First-principles data

[PBEsol] zinc-blende ZnS(110) surface, 3.8 Å thick: electron affinity χ = 3.23 eV [experimental value: electron affinity = 3.8 eV ((110) face, photoemission ionisation energy minus band gap)]